Computed values

crystal, space group, case, method, remark, maximum local spin moment [Bohr magnetons], experiment
LaBi2FeO6, "R3, #146", -, PBEsol, -, 3.922, -
rutile NiF2, P42/mnm, -, PBE, -, 1.631, "ordered moment 2 μB (rutile, for Ni)"
ilmenite-type nickel titanium oxide(0001) surface, -, 9.0 Å film, PBEsol, not the ground state, 1.431, -
MnCr2S4, I41/amd, -, r2SCAN, -, 4.276, "MnCr2S4 (Fd-3m): ordered moment 4.7 μB (for Mn, at 4.2 K, by neutron diffraction)"
Mo4GaS8, F-43m, "(001) surface, 4.9 Å film", PBE, -, 0.145, -
TiBiRu2O6, "R3, #146", -, PBE, -, 0.498, -
NdOI, "P4/nmm, #129", -, PBE+D3, -, 3.276, -
Li5TaO5, "C2/m, #12", "F substitutional on O (F_O) (site 2 of 3), 10% F", PBE, -, 0.186, -